With MEAM (force field), we obtain for PdAl (P213) a lowest optical phonon at the zone centre (negative if imaginary) of 92.69 cm⁻¹.
Calculations on AlGd₃C (Pm3̄m) (-2.4% isotropic strain within the (001) plane) with DFT-LDA yield a net magnetic moment of 4.24 μB/atom.
With r2SCAN meta-GGA, we obtain for Nb₂Pd₃O₈ (P1̄) a density of 6.046 g/cm³, a mean distance to the nearest neighbour of 1.943 Å, a lattice constant a of 5.123 Å, a lattice constant b of 5.556 Å, a lattice constant c of 6.597 Å and a mean distance from the Pd site to its 4 nearest neighbours of 2.027 Å.
Calculations on In₄BAs₂PSb₂ (Cm) with HSE06 hybrid DFT yield a volume of 26.7 Å³/atom.
Calculations on Au₄ScHfMg₂Sr₂ (C222) with r2SCAN+rVV10 yield a density of states within about 0.2 eV of the Fermi level of 0.865 states/eV per atom.
Calculations on Ir₄YSr (F4̄3m) with PET-OMat-S (machine-learned potential) (remark: without LO-TO splitting) yield a highest zone-center phonon frequency of 197 cm-1.
In the lab, Cu3SbS4 (I-42m) shows a formation enthalpy of -248 kJ/mol (powder, 298 K, EMF). With DFT (PBEsol), we obtain for Cu₃SbS₄ (P4̄3m) a formation energy of -0.27 eV/atom.
With SevenNet-0 (machine-learned potential), we obtain for MgSF (C2/m) (remark: without LO-TO splitting) a highest zone-center phonon frequency of 420 cm-1.
With r2SCAN meta-GGA, we obtain for ordered In₀.₅Ga₀.₅YN₂ (R3m) (ε_[112̄0] = +2.4%, uniaxial) a volume of 16.0 Å³/atom.
Calculations on GaCd₂CuSe₄ (I4̄) (-3.6% isotropic strain within the (110) plane) with DFT (PBEsol) (remark: doubtful: the gap is so narrow that the bands may be crossed or inverted) yield a computed band gap of 0.07 eV.
Calculations on ordered Co₂Hf₀.₅Zr₀.₅Si₂ (Cmmm) with MACE-MPA-0 (machine-learned potential) yield a formation energy of -0.79 eV/atom.
With r2SCAN meta-GGA, we obtain for In₂Ti₆O (Fm3̄m) a shear modulus (Hill average) of 59.05 GPa, a Young's modulus (Hill average) of 154.7 GPa, an elastic constant C11 of 171.5 GPa, an elastic constant C12 of 117.5 GPa and an elastic constant C44 of 98.91 GPa.